When the (100) face of ordered Ta0.125Nb0.875 (space group I4/mmm, No. 139) (film 6.9 angstroms in thickness) is calculated with r2SCAN+SOC, the E_vac − EF is 4.68 eV. We ran PBEsol on the Mn_Mo defect in MoTa2 (space group P4/nmm, No. 129) (sublattice concentration 1/8) and found that its substitutional energy is 0.43 eV. When Co2Ir (space group P-6m2, No. 187) is calculated with HISS (remark: not the ground state; doubtful: the run may have ended in a false, metastable or unconverged electronic or spin state), the DOS spin polarization near EF is -39.00 % and the largest local spin magnetic moment μ_spin is 2.278 Bohr magnetons. When CsN4NbRbV (space group F-43m, No. 216) is calculated with BEEF-vdW, the atomic volume is 20.3 Å³/atom. When a neutral Cu vacancy (site 1 of 5) in Ti6Cu5Al (space group P4mm) (48-atom cell) is calculated with LDA, the DOS near EF (about ±0.4 eV) is 0.621 states/eV per atom. We ran LDA on ordered In0.5Ga0.5N (space group Pm, No. 6) and found that its calculated largest gap near EF is 0.243 eV and its calculated energy separation between the highest filled and lowest empty states is 0.243 eV. Experimentally, In0.5Ga0.5N (alloy, wurtzite, P63mc) has a band gap of 1.75 eV (film, 295 K, optical absorption). When the Li_Cu defect in stannite Cu2GeSe4Zn (space group I-42m, No. 121) (sublattice concentration 1/8) is calculated with LC-ωPBE, the calculated largest gap near EF is 5.845 eV and the calculated energy separation between the highest filled and lowest empty states is 5.845 eV. Experiment gives undoped Cu2GeSe4Zn (phase not stated) a band gap of 1.57 eV (300 K, direct, average or recommended value). We ran MACE-MPA-0 (machine-learned potential) on the Ir_Zn^0 defect in CuIrSrZn (space group R3m, No. 160) (32 atoms per supercell, pure elements as reference) and found that its energy of formation is 0.24 eV. We ran PET-OMAD-S (machine-learned potential) on Al3NbTa2W6 (space group Immm, No. 71) (remark: doubtful: it relaxed to a cell whose proportions differ from the given one's by over 8%) and found that its atomic volume is 15.9 Å³/atom. We ran vdW-DF3-opt1 on the (11-20) face of Br2CsI (space group R-3m, No. 166) (film 9.6 angstroms in thickness) and found that its surface energy is 0.18 J/m². When the (100) face of ordered Mg0.4Hg0.2Zn0.4Te (space group Imm2, No. 44) (film 6.7 angstroms in thickness) is calculated with SOGGA, the E_vac − E_VBM is 5.27 eV. We ran HISS on the (100) face of BaOSb2Sr3 (space group I4mm, No. 107) (film 9.9 angstroms in thickness) and found that its calculated smallest direct gap is 0.730 eV.